In1 S3 Sc1 (P21/m, no. 11), uniaxial strain ε = +1.5% along [010] by HSE06+D3 (remark: without LO-TO splitting) → maximum zone-center phonon frequency (no LO-TO splitting) 384 cm^-1
2H delafossite CuAlO2, under biaxial strain of -2.4% in the (11-20) plane by GGA-PBEsol (remark: without LO-TO splitting) → maximum zone-center phonon frequency (no LO-TO splitting) 871 cm^-1; vs experimental value: unstrained CuAlO2 (rhombohedral delafossite, R-3m): highest zone-centre phonon = 767.2 cm⁻¹ (Raman spectroscopy)
antiperovskite Ni3ZnC, under biaxial strain of -0.8% in the (001) plane by CHGNet 0.3.0 (machine-learned potential) (remark: without LO-TO splitting) → maximum zone-center phonon frequency (no LO-TO splitting) 453 cm^-1
ceria (CeO2), under +3% shear between [001] and [110] by PBEsol+D4 (remark: without LO-TO splitting) → maximum zone-center phonon frequency (no LO-TO splitting) 441 cm^-1; vs experimental value: unstrained CeO2 (cubic fluorite, Fm-3m): highest zone-centre phonon = 464 cm⁻¹ (ceramic, 300 K, Raman scattering)
B1 Ga2 P3 (P3m1, no. 156) by PET-OMat-S (machine-learned potential) (remark: without LO-TO splitting) → maximum zone-center phonon frequency (no LO-TO splitting) 710 cm^-1
NbNi4Ga (C2/m), +1% biaxial strain in the (010) plane by SevenNet-0 (machine-learned potential) (remark: without LO-TO splitting) → maximum zone-center phonon frequency (no LO-TO splitting) 245 cm^-1
HgZnTe2 (P3m1) by r²SCAN (remark: without LO-TO splitting) → maximum zone-center phonon frequency (no LO-TO splitting) 181 cm^-1
YAg2Si2 (I4/mmm) by HISS (remark: without LO-TO splitting) → maximum zone-center phonon frequency (no LO-TO splitting) 499 cm^-1
S4 W1 Zr1 (P2/m, no. 10) by optB88-vdW (remark: without LO-TO splitting) → maximum zone-center phonon frequency (no LO-TO splitting) 358 cm^-1
Bi1 F6 Y1 (Fm-3m, no. 225) by SevenNet-l3i5 (machine-learned potential) (remark: without LO-TO splitting) → maximum zone-center phonon frequency (no LO-TO splitting) 549 cm^-1
As1 Cu1 Ga2 Te2 (I-4m2, no. 119) by DFT-LDA (remark: without LO-TO splitting) → maximum zone-center phonon frequency (no LO-TO splitting) 257 cm^-1
ordered Ge0.4375Sn0.5625 (P3m1, no. 156) by GGA-PBEsol (remark: without LO-TO splitting) → maximum zone-center phonon frequency (no LO-TO splitting) 245 cm^-1